DFT results

Formula  Space group  System  Theory  Remark  Result  measured
D03-ordered triiron aluminide  -  (111) in-plane biaxial strain of +2.4%  LAK  -  atomic volume 13.3 Å³/atom  -
orthorhombic intermetallic TiCrMo  Imma  -  DFT (LDA)  doubtful: it includes the strain energy of another functional's geometry  formation energy 0.00 eV per atom  -
monoclinic intermetallic Ta₂Cu  P2₁/m  -  DFT (LDA)  -  D(E) averaged from about 0.2 eV below to about 0.2 eV above EF 0.863 states/eV per atom  -
orthorhombic intermetallic Ca₂La₂Zn  Cmcm  -  DFT (LDA)  -  D(E) averaged from about 0.4 eV below to about 0.4 eV above EF 1.239 states/eV per atom  -
CsCl-type MnPd  -  -  PBEsol+DMFT  not the ground state  largest local d moment surviving at long times in the paramagnet 3.980 Bohr magnetons; highest instantaneous on-site magnetic moment of the d electrons 4.056 Bohr magnetons  -
rhombohedral EuOH  R3̄m  -  PET-OMat-S (machine-learned potential)  without LO-TO splitting  highest Γ-point phonon frequency 847 1/cm  -
Hf3GeC  Cmcm  on the lattice of Hf3SiC  DFT-PBEsol  without LO-TO splitting  highest Γ-point phonon frequency 648 1/cm  -
rhombohedral Ta₂SiC  R3̄m  with the lattice vectors of Ta₂GaC  r2SCAN+D3(BJ)  -  D(E) averaged from about 0.2 eV below to about 0.2 eV above EF 0.644 states/eV per atom; Fermi velocity averaged over the Fermi surface 5.237 10⁵ m/s  -
BaSrGa2Si2  Pmm2  -  WC  doubtful: it includes the strain energy of another functional's geometry  ΔE_mix vs. P6̄m2 SrGaSi and P6̄m2 BaGaSi 6.331 meV/atom  -
cubic intermetallic HfAuMg₂  F4̄3m  -  DFT-PBEsol  without LO-TO splitting  highest Γ-point phonon frequency 290 1/cm  -
monoclinic Hf₂ZrS₄Se₂  Cm  -  vdW-DF3-opt1  -  atomic volume 22.8 Å³/atom  -
trigonal lutetium aluminum silicide LuAl₂Si₂  P3̄m1  (0001)-plane biaxial strain: +1.6%, cell clamped out of plane  DFT-PBEsol  -  D(E) averaged from about 0.2 eV below to about 0.2 eV above EF 0.284 states/eV per atom; elastic strain energy 5.847 meV/atom; average in-plane stress (σxx + σyy)/2 (tensile > 0) 2.979 GPa  -
tetragonal CdSiN₂  I4̄m2  -  HISS  -  atomic volume 19.1 Å³/atom  -
pyrochlore Lu₂V₂O₇  -  +2.4% [110] uniaxial strain  r2SCAN+D3(BJ)  -  D(E) averaged from about 0.4 eV below to about 0.4 eV above EF 0.208 states/eV per atom; electron spin polarization in an energy window around EF 99.96 %; maximum local spin moment 0.885 Bohr magnetons; elastic strain energy 4.542 meV/atom; uniaxial tensile stress (negative in compression) 5.471 GPa  unstrained Lu2V2O7 (Fd-3m): ordered moment 0.97 μB (powder, for V, 5 K, SQUID saturation moment per V)
HgTe  F-43m  +3% uniaxial strain along [111], other dimensions held  MN15  -  computed lowest direct bandgap 0.906 eV  unstrained HgTe (F-43m): band gap 0 eV (a semimetal, at an unstated temperature)
orthorhombic intermetallic TaPt  Pmma  +1% [001] uniaxial strain  MACE-MPA-0 (machine-learned potential)  without LO-TO splitting  highest Γ-point phonon frequency 141 1/cm  -
rhombohedral indium zirconium nitride In₂ZrN₂  R3̄m  -  r2SCAN+D3(BJ)  -  harmonic average of the effective mass of holes over crystal directions 0.152 m0  -
Sc2SbSe  R3m  -  HISS  -  D(E) averaged from about 0.2 eV below to about 0.2 eV above EF 0.582 states/eV per atom; Fermi velocity averaged over the Fermi surface 3.424 10⁵ m/s  -
tetragonal YCo₂BSi  I4mm  with the lattice vectors of ScCo₂BSi  DFT (r2SCAN)  -  D(E) averaged from about 0.2 eV below to about 0.2 eV above EF 0.346 states/eV per atom; direction-averaged Drude plasma frequency 5.062 eV; ab-plane unscreened plasma frequency 4.220 eV; bare c-axis plasma frequency ωp,c 6.423 eV; orientationally averaged ρλ figure of merit 11.31 10⁻¹⁶ Ω m²; ρ0λ within the basal plane 15.18 10⁻¹⁶ Ω m²  -
Cd5AuAg2  Immm  -  MACE-MPA-0 (machine-learned potential)  doubtful: it relaxed to a cell whose proportions differ from the given one's by over 8%  formation energy -0.08 eV per atom  -
orthorhombic intermetallic MnFeInGa  Pmmm  (010)-plane biaxial strain: -3%, cell clamped out of plane  hybrid DFT (HSE06)  -  total magnetic moment per atom 1.67 Bohr magnetons per atom  -
tetragonal LaScCu₂O₂Te₂  P4mm  with the lattice vectors of LuScCu₂O₂Te₂  SevenNet-l3i5 (machine-learned potential)  -  lowest optical phonon frequency at Γ (imaginary shown as negative) 44.89 1/cm  -
monoclinic intermetallic CoNi₂Fe₃  C2/m  -  SevenNet-0 (machine-learned potential)  -  shear modulus (VRH average) 48.70 GPa; E_VRH 130.7 GPa; frequency of the highest optical mode at Γ in the computed cell 267.1 1/cm; Poisson's ratio from the Hill-averaged bulk and shear moduli 0.341; polycrystalline longitudinal elastic wave velocity vl 4.904 km/s; polycrystalline shear wave velocity 2.407 km/s  -
trigonal strontium lanthanum silver germanide SrLaAg₂Ge₂  P3̄m1  -  hybrid DFT (HSE06)  doubtful: it relaxed to a cell whose proportions differ from the given one's by over 8%; without LO-TO splitting  highest Γ-point phonon frequency 175 1/cm  -